SrPdGe3 (I4mm): theory against experiment

### Lattice constant c
| source | value | notes |
|---|---|---|
| r2SCAN | 10.22 Å | calculated |
| PBEsol | 10.15 Å | calculated |
| experiment | 10.286 Å | X-ray powder diffraction |
| experiment | 10.286 Å | BaNiSn3 type, powder, X-ray Rietveld refinement |

### Band gap
| source | value | notes |
|---|---|---|
| r2SCAN | 0.00 eV | calculated |
| BEEF-vdW | 0.00 eV | calculated |
| PBEsol | 0.00 eV | calculated |
| LDA | 0.00 eV | calculated |
| r2SCAN+rVV10 | 0.00 eV | calculated |
| N12 | 0.00 eV | calculated |
| HSE06 | 0.00 eV | calculated |
| experiment | 0 eV | BaNiSn3 type, a metal, no gap |